First-principles data

[MS2] InPt2Sc (space group Fm-3m): volume = 17.3 Å³ per atom
[r²SCAN] cubic boron nitride, +1.5% biaxial strain in the (001) plane: energy relative to the unstrained cell = 7.133 meV/atom, mean in-plane stress, positive in tension = 13.14 GPa
[GGA-PBEsol] omega-titanium, +1% uniaxial strain along [1-100]: lattice constant a = 4.545 Å, lattice constant c = 2.795 Å, density = 4.803 g/cm³, mean distance to the nearest neighbour = 2.668 Å, shortest distance from Ti to its first shell of neighbours = 2.604 Å, longest distance from Ti to its first shell of neighbours = 2.979 Å; vs experimental value: unstrained Ti (hcp, P63/mmc): density 4.506 g/cm³ (298 K); unstrained Ti (ω, hP2, P6/mmm): a = 4.625, c = 2.813 Å (metastable, decompressed)
[PET-OMAD-S (machine-learned potential)] Sc2InAlN4 (space group R-3m): bulk modulus = 204 GPa
[GGA-PBEsol] ordered Si0.5Sn0.5 (space group P-6m2), +0.75% biaxial strain in the (0001) plane: elastic constant C44 = 27.77 GPa, energy relative to the unstrained cell = 1.279 meV/atom, mean in-plane stress, positive in tension = 1.051 GPa, Poisson's ratio (Hill average) = 0.248, longitudinal speed of sound in a polycrystal = 4.841 km/s, transverse speed of sound in a polycrystal = 2.804 km/s
[GGA-PBEsol] ClKO3 phase II (space group R3m): volume = 16.2 Å³ per atom; vs experimental value: ClKO3 (P21/m): volume 17.05 Å³/atom (diffraction)
[r²SCAN] diamond cubic Si (space group Fd-3m): energy relative to the lonsdaleite structure = -12.82 meV/atom
[DFT-LDA] ordered MgSi0.5Ge0.5O3 (space group R3): hole mass (harmonic mean over directions) = 2.135 m_e